Calculated properties

r2SCAN meta-GGA gives Nb<sub>5</sub>S<sub>4</sub> (I4/m, No. 87) a D(E) averaged from about 0.2 eV below to about 0.2 eV above E<sub>F</sub> of 0.503 states/eV per atom. PW91 predicts that SnVGe2 (P-4m2) (on the lattice of SnSiGe2) has a magnetic moment of 0.24 Bohr magnetons per atom. DFT (PBEsol) gives K<sub>5</sub>AuAs<sub>2</sub> (P6<sub>3</sub>/mmc, No. 194) (+1.6% (10-10) biaxial strain) a volume per atom of 34.4 Å³/atom. Experiment gives unstrained K5AuAs2 (P63/mmc) a volume of 34.15 Å³/atom (diffraction). DFT (PBEsol) predicts that gray antimony (Sb) (-2% axial strain in the [11-20] direction) (remark: doubtful: the average over energy may be far from the value at the Fermi level itself, and can even change the other way) has a D(E) averaged from about 0.2 eV below to about 0.2 eV above E<sub>F</sub> of 0.091 states/eV per atom. DFT (PBE) gives Cs<sub>2</sub>AgInI<sub>6</sub> double perovskite a crystal density of 4.772 g/cm3, an average nearest-neighbor distance ⟨d<sub>NN</sub>⟩ of 3.242 Å, a unit-cell edge length a of 12.03 Å and a ⟨d<sub>NN</sub>⟩ (I site, 2-fold coordination) of 3.007 Å. DFT-LDA gives InAl4P5 (R3m) (-3% uniaxial strain along [0001]) a directionally averaged hole effective mass (harmonic mean) of 0.367 m₀. r2SCAN meta-GGA gives Ba<sub>2</sub>BiTaO<sub>6</sub> (I4/m, No. 87) (-1.2% axial strain in the [001] direction) a min. optical phonon freq. at Γ (imag. as negative) of -56.27 1/cm. MS2 predicts that AgCu (P4/mmm) (-1.5% uniaxial strain along [001]) has a volume per atom of 14.0 Å³/atom. PET-OMAD-S (machine-learned potential) predicts that ordered Sn<sub>0.125</sub>Si<sub>0.875</sub>C (Pm, No. 6) has a G<sub>VRH</sub> of 151.2 GPa, a Hill-averaged Young's modulus of 362.7 GPa, a polycrystalline Poisson's ratio ν (Hill average) of 0.199, a calculated Vickers hardness (empirical relation) of 22.84 GPa, a longitudinal sound velocity v<sub>l</sub> (polycrystalline) of 10.18 km s⁻¹ and an aggregate shear-wave velocity V<sub>S</sub> of 6.239 km s⁻¹. DFT (PBE) predicts that MgZnSiO4 (I212121) has a conduction-band effective mass of 0.37 m₀. DFT (PBEsol) gives ordered W<sub>0.6</sub>Mo<sub>0.4</sub>Si<sub>2</sub> (C2/m, No. 12) (+1% axial strain in the [010] direction) a volume per atom of 13.4 Å³/atom. DFT (PBEsol) gives PtNiGeSi (Pmn2<sub>1</sub>, No. 31) (+2.25% (100) biaxial strain) a unit-cell edge length a of 3.428 Å, a b-axis lattice constant of 5.571 Å, a unit-cell parameter c of 6.008 Å, a crystal density of 10.26 g/cm3, an average nearest-neighbor distance ⟨d<sub>NN</sub>⟩ of 2.379 Å and a shortest Ni–neighbor distance in the first coordination shell of 2.417 Å. DFT (PBE) predicts that Pd<sub>9</sub>Al<sub>2</sub>Ge (P-3m1, No. 164) (remark: doubtful) has a D(E) averaged from about 0.4 eV below to about 0.4 eV above E<sub>F</sub> of 0.604 states/eV per atom. rev-vdW-DF2 predicts that MoReS4 (P-3m1) has a volume per atom of 17.6 Å³/atom. HSE06 hybrid DFT predicts that Mo4AlS8 (F-43m) (at 4.5 GPa) has a magnetic moment of 0.08 Bohr magnetons per atom. DFT (PBE) predicts that ordered PbS<sub>0.2</sub>Te<sub>0.8</sub> (I4/mmm, No. 139) (+1.12% [001]/[100] shear strain) (remark: doubtful) has a conduction-band effective mass of 0.18 m₀. MACE-MPA-0 (machine-learned potential) gives BaSnO3 (Imma) a volume per atom of 14.6 Å³/atom. Experimentally, BaSnO3 (Pm-3m) has a volume of 13.87 Å³/atom (diffraction). DFT (PBE) predicts that Ru<sub>11</sub>Mo (Pmm2, No. 25) (+3% axial strain in the [100] direction) has a maximum first-shell bond length around ruthenium of 2.812 Å and a strain averaged over the two transverse directions of -0.715 %. DFT-LDA predicts that D88 Zr<sub>5</sub>Si<sub>3</sub> has a D(E) averaged from about 0.4 eV below to about 0.4 eV above E<sub>F</sub> of 0.555 states/eV per atom. DFT-LDA predicts that a sheet of TaTe2 (+4.5% biaxial strain in its plane) has an average nearest-neighbor distance ⟨d<sub>NN</sub>⟩ of 2.793 Å, a thickness between the outermost atoms of 3.514 Å, a shortest Ta–neighbor distance in the first coordination shell of 2.793 Å and a maximum first-shell bond length around tantalum of 2.793 Å. TPSS predicts that RhCo (R-3m, No. 166) has a magnetic moment of 1.15 Bohr magnetons per atom. PET-OMat-S (machine-learned potential) predicts that ScBiTi2O6 (R3) has a G<sub>VRH</sub> of 51.23 GPa, a Hill-averaged Young's modulus of 138.1 GPa, a C<sub>11</sub> of 267.0 GPa, a C<sub>12</sub> of 150.8 GPa, a C<sub>13</sub> of 119.9 GPa and a C<sub>33</sub> of 145.2 GPa. r2SCAN meta-GGA gives YSc<sub>4</sub>GaN<sub>6</sub> (Cm, No. 8) (at the lattice parameters of YSc<sub>4</sub>InN<sub>6</sub>) a conduction-band effective mass of 0.34 m₀. DFT (PBEsol) predicts that Mg<sub>3</sub>S<sub>2</sub>Se (P3m1, No. 156) (external pressure of 3 GPa) has a volume per atom of 22.6 Å³/atom. PET-MAD-S 1.6 (machine-learned potential) predicts that ZrTi3N4 (Cmmm) (+0.8% biaxial strain in the (001) plane) has a volume per atom of 10.3 Å³/atom. DFT (PBE) predicts that anatase TiO2 (I41/amd) (-2.4% biaxial strain in the (001) plane) has a calculated E<sub>g</sub>^dir of 2.592 eV. As measured, unstrained TiO2 (anatase, I41/amd) has a smallest direct gap of 3.98 eV (experiment quoted from earlier work). SCAN predicts that Fe<sub>3</sub>In<sub>2</sub> (R-3m, No. 166) has a magnetic moment of 1.46 Bohr magnetons per atom. PBE0 gives Hg6SSe5 (Cm) a calculated E<sub>g</sub>^dir of 0.415 eV. DFT-LDA gives CoZnO<sub>3</sub> (R-3, No. 148) a maximum local spin moment of 0.696 Bohr magnetons. PBE+U gives V<sub>2</sub>AlO<sub>5</sub> (Cmcm, No. 63) a volume per atom of 11.0 Å³/atom. vdW-DF predicts that LaRh2As2 (P4/nmm) (+1.5% biaxial strain in the (001) plane) has a D(E) averaged from about 0.2 eV below to about 0.2 eV above E<sub>F</sub> of 0.854 states/eV per atom, an E<sub>strained</sub> − E<sub>unstrained</sub> of 3.181 meV/atom and a direction-averaged in-plane stress σ<sub>ip</sub> (positive for tension) of 1.499 GPa. DFT (PBEsol) predicts that ordered Ba<sub>0.5</sub>Sr<sub>0.5</sub>TiO<sub>3</sub> (Amm2, No. 38) (+1.2% (001) biaxial strain) has a volume per atom of 12.4 Å³/atom.